r2SCAN meta-GGA gives Hf2TiGeO8 [Cm, #8] a volume of 12.9 Å³/atom. r2SCAN meta-GGA predicts that nickel difluoride (NiF2) [P4_2/mnm, #136] (constrained to the VF2 lattice) has a magnetic moment of 0.67 μB/atom. r2SCAN meta-GGA gives Cu3NbSe3S [R3m, #160] ((11-20) biaxial strain, ε = -1%) (remark: doubtful) an electron effective mass of 1.07 m_e. DFT (PBE) predicts that Na2BiNbO6 [R-3] (at 2 GPa) has an electron effective mass of 0.53 m_e. HSE06 hybrid DFT gives KLaZr2O6 [Pmm2, #25] a theoretical smallest direct gap of 5.076 eV. optB88-vdW gives Mo2STe3 [Imm2, #44] ((010) biaxial strain, ε = +1%) (remark: doubtful: the gap is so narrow that the bands may be inverted) a hole mass (harmonic mean over directions) of 1.120 m_e. r2SCAN meta-GGA gives PbCdS2 [P3m1] an electron effective mass of 0.42 m_e. DFT (PBE) gives Ba2SnTiO6 [P4/mmm, #123] ((001) biaxial strain, ε = -1%) a volume of 13.7 Å³/atom. revPBE predicts that TaMo7N8 [P3m1, #156] has a density of states within about 0.4 eV of the Fermi level of 0.445 states/eV per atom. SCAN gives TiMoCN [P3m1, #156] (uniaxially strained by +1% along [0001]) a theoretical band gap of 0.00 eV. DFT-LDA gives GeGa2Te4 [I-4m2, #119] (constrained to the GeSb2Te4 lattice) a density of states within about 0.2 eV of the Fermi level of 0.664 states/eV per atom. SevenNet-0 (machine-learned potential) predicts that Nb3TiO8 [Cmmm, #65] has a volume of 11.9 Å³/atom. DFT (PBE) gives GeAl [Cmmm, #65] a density of states within about 0.2 eV of the Fermi level of 0.438 states/eV per atom and a mean Fermi velocity of 13.85 10⁵ m/s. DFT (PBE) gives SnGe [F-43m] (at 4.5 GPa) a volume of 27.6 Å³/atom. EAM (force field) gives TiW6 [Fmmm, #69] ((001) biaxial strain, ε = -1.2%) a volume of 15.8 Å³/atom. DFT (PBEsol) gives ScTaO4 [P21] a shear modulus (Hill average) of 99.54 GPa, a Young's modulus (Hill average) of 256.7 GPa, a Poisson's ratio (Hill average) of 0.289, a longitudinal speed of sound in a polycrystal of 6.710 km/s and a transverse speed of sound in a polycrystal of 3.654 km/s. PET-OMat-S (machine-learned potential) gives PbSnSTe [R3m] a volume of 30.0 Å³/atom. SevenNet-l3i5 (machine-learned potential) gives RhCo3 [P21/m] (-3% biaxial strain in the (100) plane) a volume of 11.8 Å³/atom. DFT (PBEsol) predicts that TaMn3Zn4 [Cmmm, #65] ((100) biaxial strain, ε = +0.75%) has a density of states within about 0.2 eV of the Fermi level of 0.632 states/eV per atom, a spin polarisation near the Fermi level of -16.52 %, a largest spin moment on one atom of 2.859 μB, an energy relative to the unstrained cell of 0.363 meV/atom and a mean in-plane stress, positive in tension of 0.563 GPa. DFT (PBEsol) predicts that W3Ag2 [Fmmm] has a volume of 16.1 Å³/atom. CHGNet 0.3.0+D3(BJ) (machine-learned potential) predicts that Pb3Zr2TiO9 [Cm, #8] (uniaxially strained by +1.5% along [001]) has a volume of 14.2 Å³/atom. DFT (PBEsol) gives Al2AsSb [R3m, #160] (-4.5% strain along [0001], no Poisson relaxation) (remark: without LO-TO splitting) a highest zone-center phonon of 379 cm-1. DFT-LDA predicts that Ti2VCu3 [P3m1, #156] (pressure: 2 GPa) has a change in volume of -1.257 %. In experiments on unstrained Ni3Fe (Pm-3m), the C11 is 246 GPa (298 K), the C12 is 148 GPa (298 K) and the C44 is 124 GPa (298 K). MACE-MPA-0 (machine-learned potential) gives L12 Ni3Fe (constrained to the Ni3Al lattice) a shear modulus (Hill average) of 98.80 GPa, a Young's modulus (Hill average) of 254.3 GPa, an elastic constant C11 of 290.2 GPa, an elastic constant C12 of 153.2 GPa and an elastic constant C44 of 126.3 GPa. In the lab, AlN (F-43m) shows a highest zone-centre phonon of 646 cm⁻¹ (film, infrared spectroscopic ellipsometry). r2SCAN meta-GGA gives cubic aluminium nitride [F-43m, #216] ((111) biaxial strain, ε = -1%) (remark: without LO-TO splitting) a highest zone-center phonon of 683 cm-1. DFT (PBEsol) gives Mo3C2 [P6_3/mmc, #194] (pressure: 8 GPa) a density of states within about 0.2 eV of the Fermi level of 0.569 states/eV per atom. PBE+D3(BJ) predicts that Hg3S2Se [C2, #5] ((001) biaxial strain, ε = +1%) has an energy relative to the unstrained cell of 0.460 meV/atom and a mean in-plane stress, positive in tension of 0.327 GPa. LAK gives TiVCN [R3m, #160] (constrained to the TiNbCN lattice) a density of states within about 0.2 eV of the Fermi level of 0.476 states/eV per atom and a mean Fermi velocity of 3.841 10⁵ m/s. DFT (PBE) predicts that Ti2CrN3 [C2/c, #15] (remark: doubtful: it includes the strain energy of another functional's geometry) has a formation energy of -1.32 eV/atom. PBE+U gives TlMn4SbO9 [C2/m, #12] a largest spin moment on one atom of 4.010 μB. r2SCAN meta-GGA predicts that PtAgCuAl [Pmmm] has a lattice constant a of 3.554 Å, a lattice constant b of 3.899 Å, a lattice constant c of 4.158 Å, a density of 11.34 g/cm³, a mean distance to the nearest neighbour of 2.638 Å and a shortest distance from Pt to its first shell of neighbours of 2.638 Å. DFT (PBE) predicts that GeHfO4 [P-6m2, #187] (remark: doubtful: it includes the strain energy of another functional's geometry) has a formation energy of -2.44 eV/atom.